- (100)-oriented Cs2MgCdBr6 surface in #225: r2SCAN+rVV10 surface energy 0.29 J/m²
- cinnabar-type HgSe: HSEsol (remark: without LO-TO splitting) top optical phonon 230 cm⁻¹ [experiment: HgSe (F-43m): highest zone-centre phonon 133 cm⁻¹ (90 K, Raman scattering)]
- (10-17)-oriented Sr2N surface in #166: r²SCAN surface energy 0.45 J/m²
- Sc4TaN5 in I4/m, double counting: following, bands: r2scan, kelvin: 600, wavelength: 633: r2SCAN+DMFT at 600 K with no U on the anions, paramagnetic energy of the lowest plasmon by DMFT, for the best-conducting or the mean polarisation 2.17 eV
- Li3Pd2CuH9 in P-3m1, spin-orbit: if heavy: linear response in r2SCAN electron-phonon coupling λ 0.63
- Sn2O3 in #148: HSE06+D3 net moment 0.00 μB per atom
- ZnGa2GeN4 in #26: r²SCAN energy of formation -0.49 eV per atom
- ScZr2C3 in #12: r²SCAN bulk modulus 204 GPa
- KLuMg6Se2S6 in #166: HSE06 calculated band gap 2.92 eV
- (111)-oriented BaSrSi surface in #216: r2SCAN+rVV10 surface energy 0.46 J/m²
- (110)-oriented KLiHfO3 surface in #63: r²SCAN ionization potential 5.12 eV
- CrTiO3 in Cc, double counting: following, bands: r2scan, kelvin: 600, wavelength: 633: r2SCAN+DMFT at 600 K with no U on the anions, paramagnetic, from the conductivity under 0.5 eV (remark: as a metal, which may be false) plasma energy of the conductivity under 0.5 eV by DMFT 2.14 eV
- Y2O2(O2) in #12: r²SCAN density 5.20 g/cm³, energy above competing phases 1 meV/atom, cohesive energy 6.50 eV/atom
- Li3Nb4O12 in #1: r²SCAN density 4.51 g/cm³, energy above competing phases 87 meV/atom, cohesive energy 6.06 eV/atom
- Tl8CaO5 in #166, carriers: both: HSE06 with spin-orbit coupling where it matters mean electron mass 0.57 electron masses
- Sn4As3Te in R-3m: rev-vdW-DF2 energy of formation -0.12 eV per atom